Computed values

Within HSE06 hybrid DFT, Zr2Nb2C3 in C2/m is found to have a formation enthalpy of -0.9 eV per atom.
orthorhombic Li4FeP2 in Immm was studied in r2SCAN meta-GGA, where its volume per atom equals 23 Å3/atom.
chalcopyrite ZnSnAs2 (+0.8% uniaxial strain along [110]) was studied in HSE06 hybrid DFT, where its volume per atom equals 26 Å3/atom. In experiments on unstrained ZnSnAs2 (I-42d), the volume is 25.04 Å³/atom (diffraction).
zinc-blende CdTe in F-43m was studied in DFT-LDA, where its computed minimum vertical band gap equals 0.642 eV. Experimentally, it has a band gap of 1.45 eV (bulk).
tetragonal Sc5Sb4S in I4/m was studied in PET-OMat-S (machine-learned potential), where its lowest optical phonon frequency at Γ (imaginary shown as negative) equals 33.67 cm-1.
rhombohedral CsNa2P in R3m (on the lattice of CsNa2As) was studied in HSE06 hybrid DFT, where its computed minimum vertical band gap equals 0.617 eV.
Within MACE-MPA-0 (machine-learned potential), hexagonal LuZnSn in P6_3/mmc is found to have a volume per atom of 22 Å3/atom.
monoclinic K2GeBr3Cl2I in Cm was studied in PET-OMat-S (machine-learned potential), where its VRH shear modulus G equals 3.57 GPa, its Hill Young's modulus EH equals 9.41 GPa, its Poisson's ratio (Voigt–Reuss–Hill average) equals 0.317, its vL (polycrystal) equals 2.041 km s⁻¹, its polycrystalline shear wave velocity equals 1.057 km s⁻¹ and its elastic Debye temperature θD equals 108.8 K.
monoclinic Fe6Al2PN in C2/m was studied in PET-OMat-S (machine-learned potential), where its VRH shear modulus G equals 54.78 GPa, its Hill Young's modulus EH equals 145.8 GPa, its Poisson's ratio (Voigt–Reuss–Hill average) equals 0.331, its vL (polycrystal) equals 5.924 km s⁻¹, its polycrystalline shear wave velocity equals 2.981 km s⁻¹ and its elastic Debye temperature θD equals 438.5 K.
cubic ordered Zr0.75Ti0.25O2 in P-43m was studied in LDA (VWN), where its computed energy gap equals 3.4 eV.
Within HSE12s, tetragonal Nb5Ge3 is found to have a computed energy gap of 0.0 eV. Measurements on it find a band gap of 0 eV (a metal, no gap).
Within AM05, orthorhombic AuIn2 in Pnma (-0.8% biaxial strain in the (100) plane) is found to have a DOS within ~0.4 eV of EF of 0.378 states/eV per atom.